DFT results

compound	space group	expt.	method	result
V3BC	Cmcm	-	r2SCAN meta-GGA	energy of formation -0.59 eV/atom
RbBi2F7	Pmmn	-	r2SCAN+rVV10	volume 14.5 Å³/atom
LuPt2Al2	P4/nmm	-	r2SCAN meta-GGA	volume 17.7 Å³/atom
Heusler LuCu2In	-	volume 17.24 Å³/atom (diffraction)	r2SCAN meta-GGA	volume 17.1 Å³/atom
RbPH2	P21/m	-	derived from G0W0 with the Bethe-Salpeter equation (from r2SCAN)	theoretical mismatch between the optical gap and 3.1 eV 0.19 eV
Lu2YFe3Al3	R-3m	-	r2SCAN meta-GGA	net moment 0.00 μB/atom
marcasite-type RuSb2	-	-	r2SCAN meta-GGA	net moment 0.00 μB/atom
SrGaSiH	P3m1	-	HSE06 hybrid DFT	theoretical band gap 0.96 eV